Computed values

compound; symmetry; case; method; remark; result; measured
hexagonal NaSm3GeS7; P63; -; r2SCAN meta-GGA; -; "ε_∞ 6.54; lattice contribution to the permittivity ε_latt 9.16; refractive index n 2.56; linear birefringence 0.037; below-bandgap Fresnel reflectance 0.192; α_e 40.2 Å³ per formula unit"; -
orthorhombic CuScS2; Pnma; -; r2SCAN meta-GGA; -; "S rms displacement from equilibrium along a, ⟨u_a²⟩^(1/2), at 298 K 0.087 Å; rms displacement u_rms of S along [010] at T = 298 K 0.084 Å; root-mean-square displacement of sulfur along the c axis at 298 K 0.087 Å"; -
tetragonal Ta2Ir2GaSb; I-42d; -; r2SCAN meta-GGA; -; "α_e 0.248; conduction-band polaron binding energy 6.9 meV; conduction-band polaron mass 0.34 m0; Frohlich coupling strength for holes 0.322; E_bind of the hole polaron 9.0 meV; hole polaron effective mass 0.58 m0"; -
orthorhombic NiRu3Al4; Pmmm; -; r2SCAN meta-GGA; -; "temperature coefficient of resistance (TCR) at 300 K 0.38 % per K; ρ(77 K) 1.1 μΩ·cm; 300 K resistivity of a 8 nm line along the most conductive of the three axes 20 μΩ·cm; 300 K current-weighted mean free path of conduction electrons 14 nm; Drude relaxation time at 300 K 18 fs; Wiedemann–Franz estimate of κ_e at T = 300 K 79 W m-1 K-1"; -
hexagonal CaCuP; P63/mmc; p-type carriers; r2SCAN + SOC; The undoped crystal's own electrons and holes change the coefficient by 10 μV/K or more up to 10¹⁹ per cm³ at 300 K, up to 10²⁰ at 600 K and up to 10²⁰ at 900 K, and the second set's often at heavier doping and lower temperature too. Those values hang on the overlap, and on giving electrons and holes the same relaxation time. r2SCAN can close a real gap. HSE06 gives these bands a gap of 0.40 eV; "Seebeck coefficient at 300 K and a carrier concentration of 1e+18 cm⁻³ 15 μV/K; Seebeck coefficient at 300 K and a carrier concentration of 1e+19 cm⁻³ 27 μV/K; Seebeck coefficient at 300 K and a carrier concentration of 1e+20 cm⁻³ 60 μV/K"; -
hexagonal Li2TaNbO4; P-6m2; -; r2SCAN meta-GGA; -; constant-volume specific heat (Cv, 298 K) 0.424 J/(g K); -
orthorhombic Sc2Zn5Al; Amm2; -; r2SCAN meta-GGA; -; phonon energy at 50% accumulation of the 77 K electrical resistivity 13 meV; -
diindium pentatelluride(I); -; In 3d5/2 XPS peak; HSE06 hybrid DFT; -; VBM-referenced binding energy (BE) 441.63 eV; -
MgMo3S4; P-1; holes; r2SCAN + SOC; The undoped crystal's own electrons and holes change the coefficient by 10 μV/K or more up to 10¹⁸ per cm³ at 900 K, and the second set's often at heavier doping and lower temperature too. Those values hang on the gap, and on giving electrons and holes the same relaxation time. r2SCAN usually makes a gap too narrow. HSE06 gives these bands a gap of 1.89 eV; "Seebeck coefficient at 300 K and a carrier concentration of 1e+18 cm⁻³ 648 μV/K; Seebeck coefficient at 300 K and a carrier concentration of 1e+19 cm⁻³ 450 μV/K; Seebeck coefficient at 300 K and a carrier concentration of 1e+20 cm⁻³ 262 μV/K; Seebeck coefficient at 300 K and a carrier concentration of 1e+21 cm⁻³ 102 μV/K"; -
monoclinic Ba4Au2AsP; P2/m; p-type carriers; HSE06 + SOC; -; "Seebeck coefficient at 900 K and a carrier concentration of 1e+18 cm⁻³ -474 μV/K; Seebeck coefficient at 900 K and a carrier concentration of 1e+19 cm⁻³ 406 μV/K; Seebeck coefficient at 900 K and a carrier concentration of 1e+20 cm⁻³ 449 μV/K; Seebeck coefficient at 900 K and a carrier concentration of 1e+21 cm⁻³ 260 μV/K"; -
tetragonal LaCrAsO; P4/nmm; -; r2SCAN meta-GGA; -; mean atomic volume 18.9 Å³/atom; volume 18.34 Å³/atom (300 K, diffraction)
Cu3NiF6; P-1; -; r2SCAN+U; -; "average vibrational frequency of the copper atoms 155 cm^-1; average vibrational frequency of the nickel atoms 225 cm^-1; average vibrational frequency of the fluorine atoms 282 cm^-1"; -
β-lead dioxide; P42/mnm; -; r2SCAN + SOC; The undoped crystal's own electrons and holes change the coefficient by 10 μV/K or more up to 10²⁰ per cm³ at 300 K, up to 10²¹ at 600 K and up to 10²¹ at 900 K, and the second set's often at heavier doping and lower temperature too. Those values, of which some even have their sign reversed, hang on the overlap, and on giving electrons and holes the same relaxation time. r2SCAN can close a real gap; "n_i at 300 K 5.8e+19 cm⁻³; n_i at 600 K 1.1e+20 cm⁻³; n_i at 900 K 1.7e+20 cm⁻³"; -
tetragonal Li2CdZrF8; I-4; T = 300 K; r2SCAN meta-GGA; -; "κ_ph 3.0 W m-1 K-1; k_L (no isotope scattering) 3.1 W m-1 K-1; polycrystalline lattice thermal conductivity (100 nm grain size) 2.4 W m-1 K-1; phonon thermal diffusivity 1.0 mm²/s; volumetric heat capacity at constant volume 3.03 MJ/(m³ K); specific-heat-weighted anharmonic phonon linewidth in percent of frequency 3.5"; -
monoclinic InPSe2S2; C2; -; r2SCAN+rVV10 and r2SCAN; -; C46 -1.0 GPa; -
rhombohedral AlCrO3; R-3; T = 300 K; r2SCAN+U; -; "phonon thermal conductivity along the a axis 32 W m-1 K-1; b-axis lattice thermal conductivity 32 W m-1 K-1; κ_ph ∥ c 34 W m-1 K-1"; -